C2HfTaV in R3m by DFT-PBEsol -> volume 12.2 Å³ per atom
Al3Ba3GeH3Si2 in R3 by DFT-PBEsol -> bulk modulus 53 GPa
hexagonal molybdenum phosphide, at a pressure of 16 GPa by PET-OMAD-S (machine-learned potential) -> volume 13.2 Å³ per atom; vs experiment: MoP (P-6m2) at ambient pressure: volume 14.35 Å³/atom (diffraction)
Bi4Ni4ScY3 in P-43m by PET-OMAD-S (machine-learned potential) -> shear modulus (Hill average) 52.93 GPa, Young's modulus (Hill average) 131.8 GPa, highest zone-centre vibration of the computed cell 203.0 cm⁻¹, energy of mixing from YNiBi and ScNiBi in the F-43m structure 9.082 meV/atom, Poisson's ratio (Hill average) 0.244, longitudinal speed of sound in a polycrystal 4.170 km/s